We ran PET-OMat-S (machine-learned potential) on ZrTaNb2N4 [P4mm] and found that its B_0 is 281 GPa. We ran GGA-PBEsol on TiSi2C3 [I-4m2] (biaxially strained by +1% in the (001) plane) and found that its B_0 is 191 GPa. We ran MACE-MPA-0 (machine-learned potential) on TaNbP2 [P4/mmm] and found that its B_0 is 177 GPa. We ran GGA-PBEsol on LiGa2 [Fm-3m] (fixed AuGa2 cell) and found that its B_0 is 24 GPa. We ran GGA-PBEsol on AlB2N2P [I-4m2] (biaxially strained by +1.2% in the (001) plane) and found that its B_0 is 204 GPa. When NbTaW2 [P4/mmm] is calculated with PET-OMat-S (machine-learned potential), the B_0 is 231 GPa. We ran GGA-PBEsol on TiNbRu2 [P4/mmm] and found that its B_0 is 245 GPa. When Ti2NbCN2 [I4mm] is calculated with GGA-PBEsol, the B_0 is 297 GPa. When rock-salt KBr [Fm-3m] is calculated with GGA-PBE, the B_0 is 14 GPa. In the lab, KBr (Fm-3m) shows a bulk modulus of 14.8 GPa. We ran GGA-PBEsol on Ga4Sb3P [P-43m] and found that its B_0 is 58 GPa. When GaAl3N4 [P-4m2] is calculated with GGA-PBEsol, the B_0 is 198 GPa. When TiWMoNi [F-43m] is calculated with PET-OMat-S (machine-learned potential), the B_0 is 197 GPa. When B2 ScZn is calculated with GGA-PBEsol, the B_0 is 84 GPa. When beta-cristobalite-type GeO2 [I-42d] is calculated with PET-OMAD-S (machine-learned potential), the B_0 is 26 GPa. Measurements on GeO2 (P42/mnm) find a bulk modulus of 259 GPa (single crystal, ultrasonics). We ran PET-OMAD-S (machine-learned potential) on Ga2PSb [P-4m2] and found that its B_0 is 61 GPa. We ran GGA-PBEsol on hexagonal NiSb and found that its B_0 is 129 GPa. We ran GGA-PBEsol on zinc-blende GaAs and found that its B_0 is 70 GPa. Experimentally, it has a bulk modulus of 75.4 GPa (zincblende). When YScN2 [P-4m2] (fixed YGaN2 cell) is calculated with PET-OMat-S+D3(BJ) (machine-learned potential), the B_0 is 168 GPa. We ran PET-OMAD-S (machine-learned potential) on SrRu2P2 [I4/mmm] and found that its B_0 is 88 GPa. When Cs2SnI6 [Fm-3m] is calculated with PET-MAD-S 1.6 (machine-learned potential), the B_0 is 10 GPa. We ran PET-OMAD-S (machine-learned potential) on In3BSb4 [P-43m] and found that its B_0 is 52 GPa. When ZnHgS2 [P-4m2] is calculated with GGA-PBEsol, the B_0 is 69 GPa. When Mg2AgAu [P4/mmm] is calculated with GGA-PBEsol, the B_0 is 84 GPa. When HfTaNbN3 [I4mm] is calculated with MACE-MPA-0 (machine-learned potential), the B_0 is 332 GPa. When rock-salt ScBi is calculated with GGA-PBEsol, the B_0 is 64 GPa. When NbMo [Cmme] is calculated with PET-MAD-S 1.6 (machine-learned potential), the B_0 is 147 GPa. When CuAu-ordered Ga2PAs is calculated with GGA-PBEsol, the B_0 is 78 GPa. When TaW2N3 [P-62m] is calculated with GGA-PBEsol, the B_0 is 391 GPa. We ran PET-OMAD-S (machine-learned potential) on Cu2SiO3 [Cmc21] and found that its B_0 is 61 GPa. We ran GGA-PBEsol on B3N2P [I-4m2] and found that its B_0 is 274 GPa. When Al2AsSb [P-4m2] is calculated with PBE+D3(BJ), the B_0 is 62 GPa. When α-Cr is calculated with GGA-PBEsol, the B_0 is 285 GPa. Experimentally, it has a bulk modulus of 162.79 GPa (298 K).